Computed values

CSi3 (space group R3m, #160), +2.4% biaxial strain in the (0001) plane, other dimensions held
functional: optB86b-vdW
near-Fermi-level density of states (DOS, window half-width ≈ 0.2 eV): 0.164 states/eV per atom
average band velocity magnitude at E_F: 5.270 10⁵ m/s

Pb3Ti2SnO9 (space group P4mm, #99)
functional: DFT-PBE
electron effective mass m*: 0.78 mₑ

AgLiTa2S6 (space group Cmmm, #65)
functional: LAK
remark: doubtful: it includes the strain energy of another functional's geometry
E_form: -0.84 eV/atom

InGaAs2 (space group P3m1)
functional: PET-OMat-S (machine-learned potential)
V/N: 26.8 A^3/atom

Ir2PtNiSi4 (space group Pm, #6)
functional: AM05
E_form: -0.74 eV/atom

Pb2ZrTiO6 (space group P4mm, #99), -3% biaxial strain in the (100) plane, other dimensions held
functional: DFT-PBEsol
ε(0): 175.8
measured: PbZr0.5Ti0.5O3 (tetragonal perovskite, mainly c-axis oriented, slight rhombohedral content, P4mm): static permittivity 250 (film, along c, 300 K, LCR meter)

B4 ZnO, +2% uniaxial strain along [1-100], other dimensions held
functional: DFT (LDA)
calculated E_g: 0.76 eV
measured: unstrained ZnO (P63mc): band gap 3.2 eV (300 K)

ordered Hg0.5Mg0.5S (space group P3m1, #156)
functional: DFT-PBE
remark: without LO-TO splitting
maximum zone-center phonon frequency (no LO-TO splitting): 311 cm^-1

Nb6AsP5 (space group C2, #5), +2% uniaxial strain along [100]
functional: DFT-PBE
unit-cell edge length a: 4.857 Å
lattice parameter b: 11.35 Å
unit cell dimension c: 7.534 Å
D_calc: 6.636 g/cm^3
mean nearest-neighbor separation: 2.538 Å
min. As–1NN distance: 2.602 Å

Li2TaNbO6 (space group R-3, #148), +3.6% biaxial strain in the (0001) plane
functional: DFT-PBE
lattice strain Δd/d_0 of the (0001) planes: -2.351 %

HgCd3S3Se (space group P3m1, #156)
functional: DFT-PBEsol
D_calc: 5.732 g/cm^3
mean nearest-neighbor separation: 2.545 Å
unit-cell edge length a: 4.182 Å
unit cell dimension c: 13.63 Å
mean distance d_avg of the 4 nearest atoms from the Cd site: 2.563 Å

B2NSb (space group P-6m2)
functional: rev-vdW-DF2
V/N: 15.6 A^3/atom

stishovite (SiO2) (space group P4_2/mnm, #136), +4.5% shear strain between [001] and [110]
functional: HSE06@PBE
calculated E_g: 7.69 eV
measured: unstrained SiO2 (P42/mnm): optical gap 8.75 eV (single crystal, 290 K, optical absorption threshold)

BaCaNb2O6 (space group Pmm2, #25)
functional: DFT-PBEsol
D_calc: 5.809 g/cm^3
mean nearest-neighbor separation: 2.152 Å
unit-cell edge length a: 4.021 Å
lattice parameter b: 5.698 Å
unit cell dimension c: 5.729 Å
mean distance d_avg of the 6 nearest atoms from the Nb site: 2.018 Å

tetragonal K2SnCl6 (space group P4/mnc)
functional: MACE-MPA-0 (machine-learned potential)
E_form: -1.59 eV/atom
measured: K2SnCl6 (Fm-3m): formation enthalpy -1477 kJ/mol (298 K)

Al3Ti3C4 (space group P3m1)
functional: DFT-r2SCAN
remark: doubtful: it includes the strain energy of another functional's geometry
E_form: -0.34 eV/atom

NaI (space group Fm-3m)
functional: GW (G₀W₀@LDA)
calculated E_g: 5.50 eV
measured: band gap 5.9 eV

Mg2SnBr6, sheet, +1.6% biaxial strain in its plane
functional: DFT-PBE
E_strain: 2.547 meV atom⁻¹
average in-plane stress (tensile positive): 0.522 N/m

NbBi (space group I4_1md, #109), -0.8% biaxial strain in the (001) plane
functional: DFT-PBE
remark: without LO-TO splitting
maximum zone-center phonon frequency (no LO-TO splitting): 203 cm^-1

Mo2Re2ZnAl (space group Cm), +1.2% biaxial strain in the (100) plane
functional: PET-OMAD-S (machine-learned potential)
V/N: 14.6 A^3/atom

RuNiSi (space group F-43m)
functional: PET-OMat-S (machine-learned potential)
V/N: 14.0 A^3/atom

BaGa2As2 (space group P2_1/c, #14)
functional: DFT-PBEsol
unit-cell edge length a: 7.449 Å
lattice parameter b: 9.871 Å
unit cell dimension c: 7.638 Å
D_calc: 5.594 g/cm^3
mean nearest-neighbor separation: 2.663 Å
angle between the a and c axes of the conventional cell: 115.6 degrees
measured: a = 7.495 Å (single crystal, single-crystal X-ray diffraction, on the paper's own axes); BaGa2As2 (phase not stated): density 5.53 g/cm³ (200 K, calculated from X-ray cell)

LiRuSc2 (space group Fm-3m, #225)
functional: SevenNet-0 (machine-learned potential)
V/N: 17.5 A^3/atom

Cs2SeBr6 (space group Fm-3m), -0.5% biaxial strain in the (001) plane
functional: WC
calculated E_g: 1.70 eV

MnPdPtCo (space group P4mm, #99)
functional: TPSS
near-Fermi-level density of states (DOS, window half-width ≈ 0.2 eV): 1.154 states/eV per atom
average band velocity magnitude at E_F: 2.778 10⁵ m/s
spin polarization near the Fermi level: -5.12 %
maximum local spin moment: 3.182 μB

zinc-blende BAs
functional: DFT-PBE
E_form: -0.02 eV/atom

ordered AlTe0.5Se0.5 (space group P3m1, #156)
functional: MACE-MPA-0+D3(BJ) (machine-learned potential)
E_form: -0.45 eV/atom

ZrNi3 (space group Pm-3m, #221)
functional: SevenNet-l3i5 (machine-learned potential)
V/N: 13.2 A^3/atom
measured: ZrNi3 (P63/mmc): volume 13.27 Å³/atom (diffraction)

ordered Cd0.8Hg0.2Se (space group I-4, #82)
functional: DFT-PBEsol
shear modulus (VRH average): 15.17 GPa
modulus of elasticity (Hill average): 41.47 GPa
C11: 68.24 GPa
C12: 41.27 GPa
C13: 46.14 GPa

NbWS3Se (space group P3m1)
functional: PBE+D3(BJ)
V/N: 18.5 A^3/atom

SnGeSi2O8 (space group C2, #5)
functional: SevenNet-0 (machine-learned potential)
remark: without LO-TO splitting
maximum zone-center phonon frequency (no LO-TO splitting): 1050 cm^-1

V3RuCN3 (space group P3m1, #156)
functional: DFT-PBEsol
near-Fermi-level density of states (DOS, window half-width ≈ 0.2 eV): 0.555 states/eV per atom